Calculated properties

| Crystal | Symmetry | Method | Remark | Highest phonon wavenumber at q = 0 (without LO–TO splitting) [cm⁻¹] | measured |
|---|---|---|---|---|---|
| normal spinel ZnFe₂O₄ | - | BEEF-vdW | without LO-TO splitting | 593 | highest zone-centre phonon 647 cm⁻¹ (spinel, 300 K, Raman spectroscopy) |
| zinc-blende AlAs | F-43m | PBE0 | without LO-TO splitting | 362 | highest zone-centre phonon 363 cm⁻¹ (zinc blende, Raman) |
| Cs2AgBiBr6 | Fm-3m | r2SCANh | without LO-TO splitting | 177 | highest zone-centre phonon 177.3 cm⁻¹ (single crystal, multi-wavelength Raman spectroscopy) |
| diamond-cubic Ge | Fd-3m | rev-vdW-DF2 | without LO-TO splitting | 277 | highest zone-centre phonon 301 cm⁻¹ (Raman spectroscopy) |
| scheelite-type CaMoO4 | I41/a | rVV10 | without LO-TO splitting | 844 | highest zone-centre phonon 880 cm⁻¹ (scheelite, powder, Raman) |
| pyrochlore Y₂Ti₂O₇ | - | optB86b-vdW | without LO-TO splitting | 767 | - |
| Ag₂WO₄ | #34 | r2SCAN+rVV10 | without LO-TO splitting | 890 | Ag2WO4 (Fd-3m): highest zone-centre phonon 912 cm⁻¹ (powder, micro-Raman) |
| cubic AlN | #216 | r2SCAN0 | without LO-TO splitting | 680 | AlN (F-43m): highest zone-centre phonon 646 cm⁻¹ (film, infrared spectroscopic ellipsometry) |
| Cs₂SnI₆ | #225 | MS2 | without LO-TO splitting | 162 | - |
| RbFeMo₂O₈ | #164 | revPBE | without LO-TO splitting | 920 | - |
| nantokite (CuCl) | - | DFT-LDA | without LO-TO splitting | 190 | highest zone-centre phonon 173 cm⁻¹ (single crystal, 80 K, Raman) |
| alpha-CsCl | Pm-3m | revPBE+D3 | without LO-TO splitting | 80 | CsCl (Pm-3m): highest zone-centre phonon 101 cm⁻¹ (film, far-infrared transmission) |
| chalcopyrite CuInS₂ | - | rVV10 | without LO-TO splitting | 299 | highest zone-centre phonon 328 cm⁻¹ (infrared spectroscopy) |
| CaF2 | Fm-3m | rVV10 | without LO-TO splitting | 323 | highest zone-centre phonon 323 cm⁻¹ (fluorite, single crystal, 300 K, Raman spectroscopy) |
| KEuGeS₄ | #4 | vdW-DF-cx | without LO-TO splitting | 399 | - |
| rock-salt LiCl | Fm-3m | RPBE | without LO-TO splitting | 130 | LiCl (Fm-3m): highest zone-centre phonon 201 cm⁻¹ (film, far-infrared transmission) |
| gadolinium orthoferrite (GdFeO₃) | - | vdW-DF3-opt2 | without LO-TO splitting | 559 | highest zone-centre phonon 640.5 cm⁻¹ (powder, 80 K, Raman) |
| BiTeI | #156 | PET-OMAD, harmonic, on a structure that the potential relaxed and DFT didn't | without LO-TO splitting | 147 | highest zone-centre phonon 150 cm⁻¹ (trigonal layered ambient-pressure phase, single crystal, polarised Raman spectroscopy) |
| zinc-blende GaAs | F-43m | r2SCAN0 | without LO-TO splitting | 275 | highest zone-centre phonon 269 cm⁻¹ (far-infrared ellipsometry) |
| NaCl | - | rev-vdW-DF2 | without LO-TO splitting | 171 | NaCl (Fm-3m): highest zone-centre phonon 164 cm⁻¹ (film, far-infrared transmission) |
| cubic perovskite BaZrO₃ | - | BEEF-vdW | without LO-TO splitting | 467 | highest zone-centre phonon 516 cm⁻¹ (cubic perovskite, single crystal, infrared reflectivity with Kramers-Kronig analysis) |
| RbClO3 | R3m | revPBE | it relaxed far from the starting structure; without LO-TO splitting | 901 | - |
| Ta₄AlC₃ MAX phase | - | PBEsol, harmonic, on the crystal relaxed again in that | without LO-TO splitting | 692 | highest zone-centre phonon 685 cm⁻¹ (α, highest Raman-active mode, E1g, Raman spectroscopy) |
| KPb₂Cl₅ | #14 | r2SCAN0 | it relaxed far from the starting structure; without LO-TO splitting | 220 | - |